First-principles data

| Crystal | Space group | System | Theory | Remark | Result | experiment |
|---|---|---|---|---|---|---|
| GeSiAs₂Cl₂ | C2 | - | GLLB-SC | - | calculated direct gap Eg,dir 1.977 eV | - |
| Ga₆P₄SbAs | Cm | - | PBEsol | - | hole conductivity effective mass (directional harmonic mean) 0.147 mₑ | - |
| stannite copper cadmium tin selenide | - | - | LAK | - | calculated band gap 0.2 eV | band gap 0.9 eV |
| TiWMo₂Se₆Te₂ | Cm | +1% (100) biaxial strain, out-of-plane dimension fixed | PBE+D3(BJ) | - | density of electronic states g(E) within roughly 0.4 eV on either side of the Fermi level 0.363 states/eV per atom; strain-induced change in total energy 2.071 meV/atom; avg. in-plane stress (+ = tension) 1.720 GPa | - |
| MoReTe₄ | - | 2D sheet | r2SCAN | - | work function 4.5 eV | - |
| Co₃Ru₂Si₁₀ | I4/mmm | - | PET-OMat-S (machine-learned potential) | - | heat of formation -0.4 eV per atom | - |
| CaLa2Ti | P-3m1 | on the lattice of CaLa2Zr | optB88-vdW | - | density of electronic states g(E) within roughly 0.2 eV on either side of the Fermi level 1.470 states/eV per atom; average band velocity magnitude at EF 2.352 10⁵ m/s | - |
| cubic perovskite strontium titanium oxide | - | - | PBE | - | lowest zone-center optical phonon frequency (negative if imaginary) -134.8 1/cm; mean high-frequency relative permittivity 6.355; zero-frequency electronic refractive index (directional average) 2.521; birefringence Δn (ne − no) 0.000 | electronic permittivity 6.1 (from refractive index squared), refractive index 2.49 (average index); SrTiO3 (phase not stated): size of the birefringence 0.001 (single crystal, 99% 18O-substituted, ferroelectric, approximate low-temperature maximum, zero field, rotating analyzer) |
| TaSi | P63/mmc | at 1.5 GPa | LDA | doubtful | average band velocity magnitude at EF 3.882 10⁵ m/s | - |
| lead aluminate (PbAl₂O₄) | Ama2 | - | MACE-MPA-0 (machine-learned potential) | - | average volume per atom 15 Å^3/atom | volume 14.14 Å³/atom (diffraction) |
| MgCd₄Se₂Te₃ | I4̄m2 | uniaxially strained by -0.75% along [110] | LDA | - | electron effective mass 0.07 mₑ | - |
| Ni₂GeSi | P4/mmm | - | PBE | - | density of electronic states g(E) within roughly 0.2 eV on either side of the Fermi level 0.560 states/eV per atom; average band velocity magnitude at EF 5.120 10⁵ m/s | - |
| GaTaSe₄ | P2/m | - | rev-vdW-DF2 | - | average volume per atom 24 Å^3/atom | - |
| ScInN₂ | R3̄m | uniaxially strained by +3% along [0001] | optB88-vdW | - | hole conductivity effective mass (directional harmonic mean) 0.444 mₑ | - |
| Zn₂SSe | P3m1 | P = 3 GPa | r²SCAN+D3(BJ) | - | calculated band gap 2.2 eV | - |
| Si₅Ge₂Sn₃ | R3m | (0001) biaxial strain, ε = -3% | PBEsol | - | strain perpendicular to the (0001) plane 2.326 % | - |
| platinum(IV) sulfide (PtS₂) | - | 2D sheet, strained +2.4% along both in-plane axes | rSCAN | - | conduction band minimum below the vacuum level 4.8 eV | - |
| HfNb₄N₅ | Immm | - | CHGNet 0.3.0 (machine-learned potential) | - | average volume per atom 11 Å^3/atom | - |
| MnVNP | Cc | +1.6% biaxial strain in the (001) plane | LDA | - | strain-induced change in total energy 3.947 meV/atom; avg. in-plane stress (+ = tension) 3.742 GPa | - |
| yttrium mononitride (YN) | P6̄m2 | - | r²SCAN+rVV10 | - | average volume per atom 15 Å^3/atom | YN (Fm-3m): volume 14.50 Å³/atom (diffraction) |
| Ga₂AlBAs₄ | Pm | uniaxially strained by +0.75% along [100] | GFN1-xTB (tight binding) | - | average volume per atom 20 Å^3/atom | - |
| InGaSbAs | P3m1 | - | SevenNet-l3i5 (machine-learned potential) | - | heat of formation -0.1 eV per atom | - |
| HfTiBr₅Cl₃ | P1 | (001) biaxial strain, ε = +3% | PET-OMAD-S+D3(BJ) (machine-learned potential) | - | average volume per atom 28 Å^3/atom | - |
| FePdAgIn | F4̄3m | P = 2 GPa | PBEsol | - | a-axis length 6.305 Å; mass density 10.20 g/cm³; average nearest-neighbor distance ⟨dNN⟩ 2.730 Å; shortest center-to-vertex distance in the Ag coordination polyhedron 2.730 Å; first-shell Ag bond distance (max.) 2.730 Å; relative volume change -1.382 % | - |
| In₃AlN₄ | Pc | - | r2SCAN | - | average volume per atom 14 Å^3/atom | - |
| phenacite-type germanium(IV) nitride | - | - | PBEsol | - | lowest zone-center optical phonon frequency (negative if imaginary) 104.9 1/cm; mean high-frequency relative permittivity 5.185 | - |
| NbPtS₄ | P2/m | P = 6 GPa | TPSS | - | average volume per atom 18 Å^3/atom | - |
| LiCuBr₂ | P4̄m2 | - | HSE03 | - | calculated band gap 3.3 eV | - |
| tungsten telluride (WTe₂) | - | 2D sheet | Stillinger-Weber (force field) | - | average in-plane Young's modulus of the sheet 83.64 N/m | - |
| Zr2Al | I4/mcm | -0.5% biaxial strain in the (001) plane | EAM (force field) | doubtful: it relaxed to a cell whose proportions differ from the given one's by over 8% | average volume per atom 21 Å^3/atom | - |
| K₆Si₂O₇ | P2₁/c | (100) biaxial strain, ε = +1.5% | r2SCAN | - | electron effective mass 0.49 mₑ | - |
| Sc2AlBN4 | Cm | - | PBEsol | - | average volume per atom 11 Å^3/atom | - |